compound & symmetry & system & lab value & functional & remark & result \\
\hline
beta-Si3N4 & P63/m & - & Si3N4 (amorphous): band gap = 5.0 eV (298 K) & r²SCAN+D4 & - & calculated widest band gap in the vicinity of the Fermi level 4.979 eV; calculated energy gap between occupied and unoccupied states 4.979 eV \\
Rb2PdC2 & P-3m1 & - & volume = 26.30 Å³/atom (diffraction) & GGA-PBEsol & - & atomic volume 25.8 A^3/atom \\
Bi2Sb2S3Te3 & - & sheet & - & HSE03 & doubtful & IP 6.34 eV \\
rutile TiO2 & - & neutral C interstitial defect, 24-atom simulation cell, O-rich chemical potentials & - & MACE-MPA-0+D3(BJ) (machine-learned potential) & - & formation energy E_f 4.82 eV \\
AgRu & P-6m2 & (11-20) surface, 5.4 Å film & - & GGA-PBEsol & - & electronic density of states near the Fermi level (within about 0.2 eV) 1.189 states/eV per atom \\
InGa3P4 & P3m1 & (11-20) surface, 5.9 Å film & - & SevenNet-0 (machine-learned potential) & - & γ_surf 0.57 J/m² \\
Sc3In2GaN6 & C2/m & (010) face, slab thickness = 4.8 Å & - & PET-OMat-S (machine-learned potential) & - & γ_surf 1.94 J/m² \\
SiGeO4 & P21 & (100) face, slab thickness = 13.2 Å & - & GGA-PBE & - & average nearest-neighbor distance ⟨dNN⟩ 1.643 Å; vertical distance between the film's topmost and bottommost nuclei 12.44 Å; shortest nearest-neighbor distance 1.559 Å \\